DFT results

| Formula | Space group | System | experiment | Method | Remark | Result |
|---|---|---|---|---|---|---|
| orthorhombic ordered In$_{0.25}$Al$_{0.75}$P$_{0.5}$As$_{0.5}$ | Pmm2, no. 25 | -0.8% uniaxial strain along [100] | - | GLLB-SC | - | electron band mass 0.32 m_0 |
| GdZnTl | P63/mmc | +1.6% biaxial strain in the (0001) plane | - | SevenNet-0 (machine-learned potential) | - | strain energy 2.299 meV atom⁻¹; mean in-plane stress σ$_{∥}$ (positive = tensile) 0.931 GPa |
| orthorhombic MoVP$_{2}$ | Imm2, no. 44 | - | - | PBEsol | - | average volume per atom 13.6 Å3/atom |
| orthorhombic Ru$_{2}$Rh | Immm, no. 71 | - | - | PBE | - | crystal density 12.17 g/cm³; average nearest-neighbour interatomic distance 2.671 Å; lattice constant a 2.694 Å; lattice constant b 3.810 Å; unit cell dimension c 8.109 Å; mean bond length between the Rh site and its 12 nearest neighbours 2.702 Å |
| TiSn$_{2}$S$_{3}$Se$_{3}$ | - | nanosheet, -0.5% uniaxial strain along a shortest lattice vector | - | SCAN | doubtful | ionization potential 6.37 eV |
| rhombohedral WS$_{2}$ | - | at 1 GPa | WS2 (R3m) at ambient pressure: volume 17.74 Å³/atom (diffraction) | PBE+D3(BJ) | - | average volume per atom 17.0 Å3/atom |
| Ge3C | P3m1 | +3% shear strain between [1-100] and [0001] | - | PBEsol | - | electronic DOS in a window of about ±0.2 eV centered on the Fermi energy 0.194 states/eV per atom; strain energy 2.446 meV atom⁻¹; shearing stress 1.528 GPa |
| hexagonal TiO$_{2}$ | P6$_{2}$22, no. 180 | +2% biaxial strain in the (10-10) plane | unstrained TiO2 (anatase, I41/amd): smallest direct gap 3.5 eV | PBEsol | - | calculated smallest valence-to-conduction band gap at the same k-point 3.280 eV |
| orthorhombic HfSnO$_{4}$ | Cmmm, no. 65 | +2% biaxial strain in the (001) plane | - | PBEsol | - | strain energy 9.773 meV atom⁻¹; mean in-plane stress σ$_{∥}$ (positive = tensile) 6.090 GPa |
| orthorhombic VTaGe$_{4}$ | Pmc2$_{1}$, no. 26 | - | - | LDA | - | electronic DOS in a window of about ±0.4 eV centered on the Fermi energy 0.583 states/eV per atom |
| LiCH3Se3 | Pna21 | - | - | r²SCAN+D3(BJ) | - | calculated smallest valence-to-conduction band gap at the same k-point 2.235 eV |
| PdIr3Ge4 | Pm | on the lattice of PdNi3Ge4 | - | PBE | - | average nearest-neighbour interatomic distance 2.439 Å; mean bond length between the Ir site and its 10 nearest neighbours 2.638 Å |